DFT results

Cs₄WTeO₆ (space group P3, #143) by DFT (LDA) -> calculated Eg 2.13 eV
GaAlAsSb (space group R3m), +3% biaxial strain in the (0001) plane by HSE06@PBE -> calculated Eg 0.75 eV
As₂Te₃ (space group C2/m, #12) by hybrid DFT (HSE06) -> calculated Eg 0.55 eV; vs measured: band gap 1.0 eV (monoclinic, 0 K)
ordered W₀.₅Mo₀.₅O₃ (space group Cmmm, #65) by PW91 -> calculated Eg 0.26 eV
Mn2PCl (space group R-3m), at 6 GPa by PBE+U -> calculated Eg 1.85 eV
rhombohedral Bi₂Se₃ (space group R3̄m, #166) by DFT (r2SCAN) -> calculated Eg 0.41 eV; vs measured: band gap 0.28 eV (tetradymite type)
MoSe₂ (molybdenum selenide), 2D sheet, strained -0.5% along both in-plane axes by HSE06@PBE -> calculated Eg 2.03 eV
Cs₂InScBr₆ (cesium indium scandium bromide) (space group Fm3̄m, #225) by DFT (r2SCAN) -> calculated Eg 2.44 eV
NbTiN2 (space group P-6m2) by MS2 -> calculated Eg 0.00 eV
intermetallic WCo₃ (space group Pmmm, #47), ferromagnetic by DFT-PBEsol -> calculated Eg 0.00 eV
BaPd₂PAs (space group P4mm, #99) by WC -> calculated Eg 0.00 eV
α-CaF₂ by HSE06@PBE -> calculated Eg 9.51 eV; vs measured: band gap 12.0 eV
LaTaP₂Cl₂ (space group R3̄m, #166) by HSE06+D3(BJ)-ATM -> calculated Eg 0.32 eV
elpasolite Cs₂LiLaCl₆ (space group Fm3̄m, #225), [001], [110] shear strain component = +2.25% by hybrid DFT (HSE06) -> calculated Eg 6.31 eV
rock-salt PbTe (space group Fm-3m), +1.2% uniaxial strain along [001] by PBE0 -> calculated Eg 1.72 eV; vs measured: unstrained PbTe (rock salt, Fm-3m): band gap 0.19 eV (4 K, earlier experiment)
Janus SnSSe (space group P3m1), at 0.5 GPa by PBE0@PBE -> calculated Eg 2.05 eV; vs measured: SnSSe (alloy, P-3m1): band gap 1.59 eV (nanostructure, diffuse reflectance)
AlB₂N₃ (space group Cm, #8), under biaxial strain of -2.4% in the (001) plane by HSE06@PBE -> calculated Eg 4.46 eV
TaNbO₅ (tantalum niobium oxide) (space group Pmn2₁, #31) by PBE0@PBE -> calculated Eg 4.77 eV
BeSiAs₂ (space group P6̄m2, #187) by DFT-PBE -> calculated Eg 0.00 eV
half-Heusler TaFeSb (space group F-43m), -1% biaxial strain in the (001) plane by hybrid DFT (HSE06) (remark: doubtful: the differences between the cells may be largely numerical noise or rounding) -> calculated Eg 1.56 eV; vs measured: unstrained TaFeSb (F-43m): band gap 0.53 eV (room-temperature FTIR reflectance)
AlBNAs (space group P6̄m2, #187), at a pressure of 1.5 GPa by DFT (LDA) -> calculated Eg 0.00 eV
Ti5C2N3 (space group R-3m) by DFT-PBE -> calculated Eg 0.00 eV
ordered InP₀.₂₅As₀.₅Sb₀.₂₅ (space group R3m, #160), under biaxial strain of +3% in the (0001) plane by DFT-PBEsol -> calculated Eg 0.00 eV
ordered GaP₀.₂₅As₀.₇₅ (space group R3m, #160) by GW (G₀W₀@PBE) -> calculated Eg 1.62 eV; vs measured: GaP0.25As0.75 (alloy, F-43m): band gap 1.72 eV (film, photoluminescence)
anatase-type SnO₂ by hybrid DFT (HSE06) -> calculated Eg 3.27 eV; vs measured: SnO2 (P42/mnm): band gap 3.5 eV (approximate)
Cd3Se2Te (space group P3m1), +0.75% uniaxial strain along [0001] by HSE06@PBE -> calculated Eg 0.81 eV
LiI (lithium iodide) (space group Fm3̄m, #225), at a pressure of 2 GPa by HSE06@PBE -> calculated Eg 5.29 eV; vs measured: LiI (NaCl structure, Fm-3m) at ambient pressure: band gap 6.1 eV
ZrGeSi₂O₈ (space group P3, #143), at a pressure of 8 GPa by HSE06@PBE -> calculated Eg 6.57 eV
CaI₂ (calcium iodide), 2D sheet by DFT-PBEsol -> calculated Eg 3.74 eV
PbFCl-type SrFCl by DFT (r2SCAN) -> calculated Eg 6.51 eV
intermetallic MoIr (space group P3̄m1, #164) by DFT (r2SCAN) -> calculated Eg 0.00 eV; vs measured: MoIr (Pmma): band gap 0 eV (a metal, no gap)
ordered Ti₀.₂₅Zr₀.₇₅S₀.₂₅Se₁.₇₅ (space group P3m1, #156) by PBE+D3(BJ) -> calculated Eg 0.00 eV